Calculations on alpha-Bi₂SeO₅ [Aem2, No. 39] with r²SCAN+rVV10 yield an average volume per atom of 15.7 A^3/atom. When it is measured, the volume is 15.91 Å³/atom (293 K, diffraction).